DFT results

1. MgCd2Se3 (space group P3m1): HSE06@PBE calculated direct band gap 1.871 eV
2. zinc-blende AlAs: PW91 calculated direct band gap 1.942 eV; vs observed: smallest direct gap 3.03 eV (zincblende, 300 K, excitonic gap, high impurity content, photoluminescence)
3. MgZnSe2 (space group P3m1), -1.5% biaxial strain in the (0001) plane, other dimensions held: LDA calculated direct band gap 1.683 eV
4. hexagonal CdSe: GGA-PBE calculated direct band gap 0.519 eV; vs observed: band gap 1.74 eV (300 K)
5. 2H-AlN: PBE+D2 calculated direct band gap 4.155 eV; vs observed: band gap 6.0 eV (hexagonal)
6. α-quartz SiO2 (space group P3_121), +1.2% biaxial strain in the (0001) plane: HSE06@PBE calculated direct band gap 7.915 eV; vs observed: unstrained SiO2 (P42/mnm): optical gap 8.75 eV (single crystal, 290 K, optical absorption threshold)
7. GaAl2AsSb2 (space group Cm): HSE06@PBE calculated direct band gap 1.546 eV
8. TiSiC2 (space group P-4m2): B3LYP calculated direct band gap 1.985 eV